DFT results

With TPSSh, we obtain for O₆RuSrTe in P312 (under an applied pressure of 20 GPa) a magnetic moment per atom of 0.22 μB per atom.
With PET-OMat-S (machine-learned potential), we obtain for CHf₂N₂Ta in I4mm a cell volume per atom of 11.6 Å³ per atom.
Calculations on ordered W₁.₅Mo₁.₅Ru in P4̄m2 with HSE06 (remark: without LO-TO splitting) yield a top zone-centre optical mode of 271 1/cm.
With r²SCAN, we obtain for B₄Ti₃ in Immm an a of 3.032 angstrom, a lattice constant b of 3.257 angstrom, a c-axis length of 13.72 angstrom, a crystallographic density Dx of 4.579 g/cc and an average nearest-neighbor distance of 2.018 angstrom. Experimentally, it has a = 3.259, b = 13.73, c = 3.032 Å (powder X-ray diffraction, on the paper's own axes) and a density of 4.56 g/cm³ (orthorhombic, theoretical density).
Calculations on MgHg6Te7 in R3m (-0.8% uniaxial strain along [0001]) with HSE06 yield a theoretical energy gap of 0.16 eV.
With PBEsol, we obtain for NiAs-type AuSn (+1% uniaxial deformation along [112̄0]) a DOS near EF (about ±0.2 eV) of 0.323 states/eV per atom, an average electron speed at the Fermi level of 11.35 10⁵ m/s, a Drude plasma energy ħω_p averaged over directions of 7.356 eV and a product of resistivity and electron mean free path, averaged over directions of 10.91 10⁻¹⁶ Ω m².
With PBEsol, we obtain for Hf₂NSn in R3m a theoretical energy gap of 0.00 eV.
Calculations on CuIr₄Ta₃ in Pmmm with SG4 yield a formation energy of -0.44 eV/atom.
With HSE06, we obtain for Ni₅V in C2/m (under uniaxial strain of +1.5% in the [001] direction, other dimensions fixed) a theoretical energy gap of 0.00 eV.
With r²SCAN, we obtain for Mg₆S₅Te in P31m (remark: doubtful) a direction-averaged hole mass mh (harmonic mean) of 0.899 mₑ.
With SevenNet-0 (machine-learned potential), we obtain for ordered PbS₀.₇₅Te₀.₂₅ in Amm2 a formation energy of -0.49 eV/atom.
With PET-OMAD-S (machine-learned potential), we obtain for Ta₅W₂ in R3̄m a frequency of the lowest Γ-point optical mode (negative values denote imaginary frequencies) of 87.34 1/cm.